{"compound": "(1 0 0)-oriented tetragonal SrAu2As2 surface", "space_group": "P4/nmm, #129", "system": "6.8 Å thick layer", "method": "GGA-PBEsol", "electron work function [eV]": 4.30}
{"compound": "(1 1 0)-oriented tetragonal CoCu2 surface", "space_group": "I4/mmm, #139", "system": "6.9 Å thick layer", "method": "GGA-PBEsol", "surface energy [J m-2]": 2.14}
{"compound": "HfO2", "system": "(100) thin film, about 8 Å thick, with selenium in place of the outermost oxygen", "method": "HSE06@PBE", "valence band maximum below the vacuum level [eV]": 6.08}
{"compound": "CuAu-I InAlAs2", "system": "neutral As monovacancy, +2% biaxial strain in the (001) plane, 32-atom supercell", "method": "PBE+D3", "remark": "doubtful", "total magnetization of the cell [μ_B]": 0.001, "maximum atom-resolved spin moment [μ_B]": 0.000}
{"compound": "(11-20)-oriented α-LiGaO2 surface", "system": "5.8 Å thick layer", "method": "WC", "conduction band minimum below the vacuum level [eV]": 3.45}
{"compound": "(1 1 0)-oriented cubic RuAl2Co surface", "space_group": "Fm-3m, #225", "system": "8.2 Å thick layer", "method": "GGA-PBE", "density of states N(E) averaged over approximately EF ± 0.2 eV [states/eV per atom]": 0.871}
{"compound": "(0 1 0)-oriented monoclinic HfSnS4 surface", "space_group": "Pc, #7", "system": "12.6 Å thick layer", "method": "AM05", "theoretical minimum direct band gap [eV]": 0.782}
{"compound": "rhombohedral MnVN2", "space_group": "R-3m, #166", "method": "SevenNet-l3i5 (machine-learned potential)", "Hill-averaged shear modulus GH [GPa]": 90.64, "E_VRH [GPa]": 247.1, "single-crystal elastic constant C11 [GPa]": 433.5, "single-crystal elastic constant C12 [GPa]": 257.9, "single-crystal elastic constant C13 [GPa]": 235.0, "single-crystal elastic constant C33 [GPa]": 388.7}
{"compound": "Hf4ZrN5", "space_group": "Immm", "method": "r²SCAN", "density of states N(E) averaged over approximately EF ± 0.4 eV [states/eV per atom]": 0.287}
{"compound": "trigonal InGa5As6", "space_group": "P31m, #157", "method": "GGA-PBEsol", "wavenumber of the lowest-lying optical phonon at the Brillouin zone centre (negative if imaginary) [cm-1]": 50.83}
{"compound": "RhCoAs", "space_group": "Pnma", "system": "(010) surface, 5.7 Å film", "method": "GGA-PBE", "electron work function [eV]": 4.79}
{"compound": "TaSe2", "system": "neutral Ta monovacancy in a sheet, 36-atom supercell", "method": "r²SCAN", "density of states N(E) averaged over approximately EF ± 0.4 eV [states/eV per atom]": 0.405}
{"compound": "MgO", "system": "(001) thin film, ~8 Å thick", "method": "revTPSS", "conduction band minimum below the vacuum level [eV]": 1.40}
{"compound": "rhombohedral Li4TaBiNb2O12", "space_group": "R3, #146", "method": "revPBE", "remark": "doubtful: the cell and its end members may not have kept one structure", "energy of mixing ΔE_mix (reference states: Li2TaNbO6 and Li2BiNbO6, both in space group R3) [meV per atom]": 3.110}
{"compound": "(0 0 1)-oriented rock salt CsCl surface", "system": "10.4 Å thick layer", "method": "LDA", "theoretical minimum direct band gap [eV]": 4.495, "expt.": "bulk CsCl (CsCl type, Pm-3m): band gap = 8.3 eV (mostly low-temperature values)"}
{"compound": "(1 0 0)-oriented orthorhombic WCrSi4 surface", "space_group": "Cmmm, #65", "system": "9.0 Å thick layer", "method": "GGA-PBE", "remark": "doubtful", "surface energy [J m-2]": 2.09}
{"compound": "Ti2CrN3", "space_group": "P-3m1", "method": "GGA-PBEsol", "density of states N(E) averaged over approximately EF ± 0.4 eV [states/eV per atom]": 0.480, "spin polarization around the Fermi energy [%]": 10.56, "maximum atom-resolved spin moment [μ_B]": 2.038}
{"compound": "tetragonal AuSn2", "space_group": "I4/mmm, #139", "method": "LDA", "density of states N(E) averaged over approximately EF ± 0.2 eV [states/eV per atom]": 0.337}
{"compound": "tetragonal Pb3ZrTi2O9", "space_group": "P4mm, #99", "system": "Pb-site Ga (site 2 of 3), 1 in every 6 substituted", "method": "GGA-PBEsol", "length of lattice vector a [Å]": 3.907, "lattice constant c [Å]": 12.99, "mean dopant-site bond length (CN = 4) [Å]": 2.115, "relative change in mean atomic volume [%]": 0.644}
{"compound": "monoclinic In2Al2S5O", "space_group": "C2, #5", "method": "MACE-MPA-0 (machine-learned potential)", "volume [Å^3/atom]": 18.5}
{"compound": "trigonal SnSi3", "space_group": "P-3m1, #164", "system": "Si-site B (next to 4 Si), 1 in every 24 substituted", "method": "GGA-PBE", "remark": "doubtful: it includes the strain energy of another functional's geometry", "substitution energy [eV]": 0.92}
{"compound": "(11-20)-oriented rhombohedral Si2GeSn surface", "space_group": "R3m, #160", "system": "film thickness: 8.2 Å, termination: H", "method": "PET-OMAD-S (machine-learned potential)", "surface energy referenced to the bulk and molecular H2 [J m-2]": 0.198}
{"compound": "cubic CsRb3H4", "space_group": "Pm-3m, #221", "method": "GGA-PBE", "mh* (harmonic average over directions) [m_e]": 0.749}
{"compound": "rhombohedral InGa2AlO6", "space_group": "R3, #146", "method": "GGA-PBEsol", "length of lattice vector a [Å]": 5.078, "lattice constant c [Å]": 13.64}
{"compound": "face-centered cubic Ba", "method": "MS2", "theoretical E_gap [eV]": 0.00, "expt.": "Ba (bcc, Im-3m): band gap = 0 eV (a metal, no gap)"}
{"compound": "orthorhombic Cs4PCl", "space_group": "Pmc2_1, #26", "system": "neutral Cl monovacancy, 24-atom simulation cell, with respect to the elemental phases", "method": "GGA-PBEsol", "remark": "doubtful: it includes the strain energy of another functional's geometry", "E_f [eV]": 3.99}
{"compound": "orthorhombic HfZrTi2O8", "space_group": "C222, #21", "method": "GGA-PBEsol", "remark": "doubtful: it includes the strain energy of another functional's geometry", "energy of mixing ΔE_mix (reference states: ZrTiO4 and HfTiO4, both in space group I-4m2) [meV per atom]": 0.383}
{"compound": "RuCoSi2", "system": "(100) thin film, about 9 Å thick, with iridium in place of the outermost ruthenium", "method": "GGA-PBE", "mean nearest-neighbor separation [Å]": 2.315, "vertical height h between the lowest and highest atoms [Å]": 8.161, "nearest-neighbor distance between a substituted site and the rest of the film [Å]": 2.319}
{"compound": "(11-20)-oriented trigonal MgCdZnO3 surface", "space_group": "P3m1, #156", "system": "5.0 Å thick layer", "method": "vdW-DF-C09", "theoretical minimum direct band gap [eV]": 1.542}
{"compound": "trigonal WCrP2", "space_group": "P3m1, #156", "method": "PET-OMat-S (machine-learned potential)", "volume [Å^3/atom]": 13.6}
{"compound": "cubic YPtSb", "space_group": "F-43m, #216", "system": "neutral Sb-on-Y antisite defect, 24-atom supercell", "method": "HSE06@PBE", "theoretical widest band gap in the vicinity of the Fermi level [eV]": 0.494, "theoretical energy separation between the highest filled and lowest empty states [eV]": 0.494, "expt.": "undoped YPtSb (F-43m): band gap = 0.16 eV (high-temperature resistivity)"}
{"compound": "tetragonal Cd2HgTe3", "space_group": "I-4m2, #119", "method": "GGA-PBE", "length of lattice vector a [Å]": 4.701, "lattice constant c [Å]": 19.81, "mass density [g/cc]": 6.133, "mean nearest-neighbor separation [Å]": 2.869, "minimum interatomic distance [Å]": 2.867}